Nd5Co19B6 (P6/mmm): calculated and measured properties

Volume
- calculated, DFT (r2SCAN): 12.46 Å³/atom
- calculated, DFT (PBE): 12.5 Å³/atom
- measured: 12.66 Å³/atom (diffraction)

Lattice constant c
- calculated, DFT (PBE): 16.54 Å
- measured: 16.555 Å (298 K)
- measured: 16.652 Å (298 K)

Lattice constant a
- calculated, DFT (PBE): 5.116 Å
- measured: 5.116 Å (298 K)
- measured: 5.133 Å
- measured: 5.122 Å (298 K)